{"compound": "omega-phase Nb", "method": "HISS", "volume [Å³ per atom]": 18.3, "measured": "Nb (Im-3m): volume 18.07 Å³/atom (diffraction)"}
{"compound": "Zn4Se2STe", "space_group": "Cm", "method": "PBEsol", "volume [Å³ per atom]": 22.9}
{"compound": "Gd3GaO6", "space_group": "R3", "method": "r²SCANh", "volume [Å³ per atom]": 13.5, "measured": "Gd3GaO6 (Cmc21): volume 13.90 Å³/atom (293 K, diffraction)"}
{"compound": "YTiPtPd", "space_group": "F-43m", "method": "HSE06", "density of states within about 0.2 eV of the Fermi level [states/eV per atom]": 0.742, "mean Fermi velocity [10⁵ m/s]": 4.113}
{"compound": "AgCd2InS4", "space_group": "I-42m", "system": "-4.5% equibiaxial strain in (001), other strain components zero", "method": "r2SCAN", "mean distance to the nearest neighbour [Å]": 2.439, "shortest distance from Cd to its first shell of neighbours [Å]": 2.470, "longest distance from Cd to its first shell of neighbours [Å]": 2.470}
{"compound": "V2O5", "space_group": "P-1", "system": "-2% uniaxial strain along [100]", "method": "PET-OMat-S+D3(BJ) (machine-learned potential)", "volume [Å³ per atom]": 13.0, "measured": "unstrained V2O5 (Pmmn): volume 12.65 Å³/atom (diffraction)"}
{"compound": "chalcopyrite MgSnP2", "method": "r2SCAN", "highest zone-centre vibration of the computed cell [cm⁻¹]": 364.6}
{"compound": "PbHgSTe", "space_group": "Pmm2", "method": "r2SCAN", "formation energy [eV per atom]": -0.28}
{"compound": "Pb2SrS3", "space_group": "P-3m1", "method": "MS0", "volume [Å³ per atom]": 27.1}
{"compound": "Mg2Au4Se3S5", "space_group": "P1", "method": "PBEsol", "transverse speed of sound in a polycrystal [km/s]": 1.890, "elastic Debye temperature [K]": 232.6}
{"compound": "B2 CoGa", "system": "at 9 gigapascals", "method": "SG4", "remark": "without LO-TO splitting", "highest zone-center phonon frequency [cm⁻¹]": 269}
{"compound": "GaIn4P2As3", "space_group": "I-4m2", "method": "PET-MAD-S 1.6 (machine-learned potential)", "shear modulus (Hill average) [GPa]": 31.09, "Young's modulus (Hill average) [GPa]": 79.75, "elastic constant C11 [GPa]": 106.6, "elastic constant C12 [GPa]": 27.39, "elastic constant C13 [GPa]": 47.66, "elastic constant C33 [GPa]": 92.51}
{"compound": "PbSi2CGe2", "space_group": "Imm2", "system": "on the lattice of SnSi2CGe2", "method": "HSE06", "computed band gap [eV]": 0.00}
{"compound": "Rh3Al", "space_group": "I4/mmm", "method": "r2SCAN", "resistivity from phonons at 300 K (in the basal plane) [μΩ cm]": 34.75, "resistivity from phonons at 300 K (along c) [μΩ cm]": 41.64, "electron-phonon coupling constant λ": 0.333, "electrons' mean free path at 300 K [nm]": 6.014}
{"compound": "HfTaNbRu3", "space_group": "P4mm", "method": "HSE06", "computed band gap [eV]": 0.00}
{"compound": "InGa3P2As2", "space_group": "P3m1", "system": "at 4 GPa", "method": "PET-OMAD-S (machine-learned potential)", "volume [Å³ per atom]": 21.5}
{"compound": "Sc3Al2AgSe8", "space_group": "R3m", "method": "HSE06", "highest zone-centre vibration of the computed cell [cm⁻¹]": 339.5, "energy of mixing from Sc5AgSe8 and Al5AgSe8 in the F-43m structure [meV/atom]": -1.028}
{"compound": "Ti2LiAl3", "space_group": "Cmmm", "system": "cell parameters taken from Ti2ZnAl3", "method": "PBEsol", "electron-phonon coupling constant λ": 0.198, "electrons' mean free path at 300 K [nm]": 8.794}
{"compound": "Ti4N", "space_group": "Pm-3m", "method": "LDA", "density of states within about 0.2 eV of the Fermi level [states/eV per atom]": 0.896}
{"compound": "BaGeO3", "space_group": "R-3", "system": "(11-20) biaxial strain, ε = +0.5%", "method": "PBEsol", "volume [Å³ per atom]": 14.1}
{"compound": "AlBNP", "space_group": "P3m1", "system": "+1.5% equibiaxial strain in (0001), other strain components zero", "method": "HSE12s", "computed smallest direct gap [eV]": 2.140}
{"compound": "YTaAl4", "space_group": "F-43m", "system": "cell parameters taken from ScTaAl4", "method": "rev-vdW-DF2", "density of states within about 0.2 eV of the Fermi level [states/eV per atom]": 0.304}
{"compound": "La2PtGa", "space_group": "P4/mmm", "method": "PET-OMat-S (machine-learned potential)", "bulk modulus [GPa]": 62}
{"compound": "MgVFe4", "space_group": "F-43m", "method": "PBEsol+SOC", "remark": "doubtful", "density of states within about 0.2 eV of the Fermi level [states/eV per atom]": 0.728, "largest spin moment on one atom [μB]": 2.003, "largest orbital moment on one atom, in size [μB]": 0.047}